First-principles data

Crystal, Space group, Case, Method, Remark, Highest phonon wavenumber at q = 0 (without LO–TO splitting) [cm⁻¹], experimental value
FrRb2TaO4, I-42m, -1% biaxial strain in the (001) plane, DFT-PBEsol, without LO-TO splitting, 820, -
BiSBr, No. 11, (100) in-plane biaxial strain of +1.6%, MACE-MPA-0+D3(BJ) (machine-learned potential), without LO-TO splitting, 275, "BiSBr (Pnma): highest zone-centre phonon 287 cm⁻¹ (at room temperature, by Raman spectroscopy, on crystals)"
HgZn3Se3Te, No. 156, -, Stillinger-Weber (force field), without LO-TO splitting, 326, -
ordered AlAs0.75Sb0.25, No. 160, -, DFT-r2SCAN, without LO-TO splitting, 382, -
Sr8RuPt3, No. 221, -, DFT-PBEsol, without LO-TO splitting, 153, -
CoNi2Ga3, No. 123, -, PET-OMat-S (machine-learned potential), without LO-TO splitting, 223, -
ordered SrMg0.5Zn0.5, No. 99, -, PET-OMAD-S (machine-learned potential), without LO-TO splitting, 192, -
SnCd3SSe3, No. 160, under an applied pressure of 0.5 GPa, DFT-r2SCAN, without LO-TO splitting, 224, -
GeGa2O4, No. 40, -, MACE-MPA-0 (machine-learned potential), without LO-TO splitting, 805, -
VZnAl2, No. 119, -, HISS, without LO-TO splitting, 380, -
LiZrRhSn, No. 216, -, DFT (LDA), without LO-TO splitting, 397, -
CdGePSb, I212121, on the lattice of CdGePAs, PET-OMat-S+D3(BJ) (machine-learned potential), without LO-TO splitting, 394, -